DFT results

We ran r2SCAN on Bi2Cd2NaK (#38) and found that its density is 5.80 g/cm³, its energy above competing phases is 48 meV/atom, its cohesive energy is 1.78 eV/atom and its states at Fermi level is 0.021 per eV per atom.

We ran HSE06 on Na2SiN2 (#122) and found that its calculated least direct gap is 3.62 eV and its density is 3.00 g/cm³.

When NaBH4S4 (#82) is calculated with r2SCAN, the net magnetic moment is 0.00 μB/atom.

We ran diffusion Monte Carlo on cohesion (with LDA's fixed nodes, against r²SCAN+rVV10) on K2SiSe3 (#12) and found that its correction by diffusion Monte Carlo to the cohesive energy is -0.08 eV per atom.

We ran r²SCAN+rVV10 on Ba6LiSbN2 (#187) and found that its volume is 34.9 Å³/atom.

We ran HSE06 on Ag2HgSiTe4 (Pmn21) and found that its calculated least direct gap is 0.79 eV.

We ran r²SCAN+U on NiTiO5P (#15) and found that its net magnetic moment is 0.38 μB/atom.

We ran HSE06 on CrAuK2F6 (#139) and found that its narrowing of the HSE06 gap on aligning the spins is 0.20 eV and its HSE06 gap with parallel spins is 3.26 eV.

When Ni2MnTa (#119) is calculated with r2SCAN, the density is 11.42 g/cm³, the energy above competing phases is 110 meV/atom, the cohesive energy is 5.30 eV/atom and the states at Fermi level is 0.63 per eV per atom.

When AgHgAlI6 (Fdd2) is calculated with HSE06, the calculated band gap is 2.77 eV.

We ran r²SCAN+D4 on Ge2SbAsTe5 (#156) and found that its volume is 28.7 Å³/atom.

When rhombohedral Cr2Se3 (#148) is calculated with PBE, the volume is 19.7 Å³/atom. When it is measured, the volume is 19.49 Å³/atom (diffraction).